First-principles data

Compound; Symmetry; Case; Method; Remark; Computed E_g [eV]; measured
C6H12N2O4; P-1; at 4 GPa; TASK; -; 3.67; -
C₅Ge₇Pb₄; Pm; -; HSE06; -; 0.00; -
ordered InAs₀.₃₇₅Sb₀.₆₂₅; C222; -; OFR2; -; 0.00; -
epsilon-molybdenum trioxide; -; -; M08-SO; -; 6.37; MoO3 (orthorhombic alpha-MoO3, Pnma): band gap 3.2 eV
K2SI3Br3; Fmm2; +2.4% biaxial strain in the (001) plane; r2SCAN+D3(BJ); -; 0.96; -
Co₄MnPt; Cmmm; -; r²SCAN; -; 0.00; -
AlAu₇; P-1; -; HISS; -; 0.00; -
C₇H₁₀O₅; P2₁; -; DD-r2SCANH; -; 9.18; -
C₆H₁₆O₄P₂; P-1; under an applied pressure of 4 GPa; rVV10; -; 3.12; -
ordered Mg₀.₂₅Hg₀.₂₅Zn₀.₅Se₀.₅S₀.₅; Cm; -; HSE06; -; 1.92; -
Cl₆CoSn; R-3; -; GW (G₀W₀@r2SCAN); -; 2.64; -
O₂SnZn; Imma; -; HSE06+D3; -; 2.11; -
Co₅Ni₇; Cmmm; -; HSE06; -; 0.00; -
C₈H₅ClN₄; P-1; under an applied pressure of 4.5 GPa; r2SCAN+D3(BJ)-ATM; -; 2.49; -
CuGe₂LaZn; I-4m2; constrained to the SrCuZnGe₂ lattice; r²SCAN; -; 0.00; -
CuGaMg₂Se₄; Aem2; -; ωB97X; -; 6.32; -
CGeSiSn; I2₁2₁2₁; +1% strain applied along the [010] axis; HSEsol; -; 0.99; -
AgAl₆CuPt₂; P3m1; -; HSE06; -; 0.00; -
PdCo2PtGe2; Amm2; at 4.5 GPa; PBEsol+DMFT; -; 0.00; -
Ta4Pd3Pt; Fmm2; -; LDA; -; 0.00; -
CoRhSiTi; Cmmm; under an applied pressure of 2.5 GPa; PBEsol; -; 0.00; -
Cs2CdSnTeSe3; Cmc21; -; HSE06; -; 2.56; -
NbW3Se6Te2; P-6m2; +0.8% uniaxial strain along [1-100]; HSE06+D3(BJ); -; 0.00; -
Al5GaN5As; P1; -1.2% biaxial strain in the (001) plane; DD-PBE0; -; 2.16; -
Au₂MnPt; P4/mmm; -; HSE03; not the ground state; 0.00; -
LuGeTeO6; P312; on the lattice of LaGeTeO6; SOGGA11; -; 0.00; -
CoEuZn₃; Pm-3m; under an applied pressure of 15 GPa; PBEsol+U+SOC; -; 0.00; -
Sc2S3; R-3m; -; revM11; -; 7.90; Sc2S3 (Fddd): optical gap 2.53 eV (at an unstated temperature, by diffuse reflectance, on a powder)
AgFRaS; P4/nmm; -; HSEsol; -; 2.14; -
C₄H₁₀N₂S₄; P2₁/c; -; PBE0; -; 2.13; -
Ba3Sc4O9; R-3; -; HSE06; -; 5.16; -
Ca₃NSb₂Sc; Immm; -; HSE06; -; 0.45; -